Crystal; Space group; System; Functional; Remark; Formation energy [eV/atom]; experiment
Al3GaSb4O16; C2; -; DFT-PBEsol; -; -2.07; -
ZrRhAs; Pnma; -; MS-B86bl; doubtful: it includes the strain energy of another functional's geometry; -1.16; -
wolframite-type scandium niobate; P2/c; -; DFT (LDA); doubtful: it includes the strain energy of another functional's geometry; -3.52; -
SrPtH4; Immm; -; DFT-PBEsol; -; -0.56; -
BiSbOS2; Cm; -; SevenNet-0 (machine-learned potential); -; -0.63; -
Al8Sb3P5; C2; -; DFT-HSE06; -; -0.42; -
Y2Pt2Ga; P4/mbm; -; TM; doubtful: it includes the strain energy of another functional's geometry; -0.94; -
NbSnSe4; C2/m; -; rev-vdW-DF2; -; -0.55; -
Sr4Ir4Ga2SiGe; I4mm; -; DFT-PBEsol; -; -0.60; -
BaTiO3; C2221; -; MS1; doubtful: it includes the strain energy of another functional's geometry; -3.28; BaTiO3 (α): formation enthalpy = -1651.8 kJ/mol (298 K)
Ta2RuN3; P-62m; -; optB88-vdW; doubtful: it includes the strain energy of another functional's geometry; -0.89; -
InAlTe3; R3m; isolated sheet, 1 layer; r²SCAN+D3(BJ); -; -0.32; -
chalcopyrite AGSe; I-42d; -; DFT-r2SCAN; -; -0.54; formation enthalpy = -239.4 kJ/mol (298 K, EMF)
Hf4NiPd7Sn4; P-43m; -; DFT-r2SCAN; -; -0.67; -
Rh8CoNi; P2/m; -; PET-OMat-S (machine-learned potential); -; 0.03; -
Ta2WCo12; I4/m; -; MS0; doubtful: it includes the strain energy of another functional's geometry; -0.13; -
Nb4InC2Se; P-6m2; -; DFT-HSE06; doubtful: it includes the strain energy of another functional's geometry; -0.69; -
Ba2MgSn6; P-3m1; -; r²SCAN+D3(BJ)-ATM; -; -0.50; -
CuCdHgAlSe4; I-4; -; DFT-r2SCAN; -; -0.63; -
CaLaO4; Cm; -; MACE-MPA-0 (machine-learned potential); -; -2.57; -
ZrSe2I2; P-1; -; PET-OMat-S+D3(BJ) (machine-learned potential); -; -1.08; -
Li4MgZnCd2As4; I-42m; -; PET-MAD-S 1.6 (machine-learned potential); -; -0.68; -
La3Y3P2S4; Cm; -; DFT-PBEsol; -; -2.03; -
Pt2Al3; P-3m1; -; vdW-DF-cx; doubtful: it includes the strain energy of another functional's geometry; -0.92; formation enthalpy = -475 kJ/mol, or -0.9846 eV/atom (quoted from the de Boer and Pretorius compilations)
MgIr4; I4/m; -; DFT-r2SCAN; -; -0.15; -
SrPdIn; P-62m; -; DFT-HSE06; doubtful: it includes the strain energy of another functional's geometry; -0.73; -
magnesium sesquicarbide (Mg2C3); C2/m; -; DFT-r2SCAN; -; 0.05; Mg2C3 (Pnnm): formation enthalpy = 0.165 eV/atom (298 K)
TaIr2; I41/amd; -; DFT-PBEsol; -; -0.65; -
Pd2AuSn4; R-3m; -; optPBE-vdW; doubtful: it includes the strain energy of another functional's geometry; -0.32; -
AgCu9; P4/m; -; DFT-r2SCAN; -; 0.04; -
Ca3ScNBiSb; C2/c; -; PET-OMat-S (machine-learned potential); -; -1.11; -
Cs2BiF6; P-3m1; -; DFT (LDA); doubtful: it includes the strain energy of another functional's geometry; -2.54; -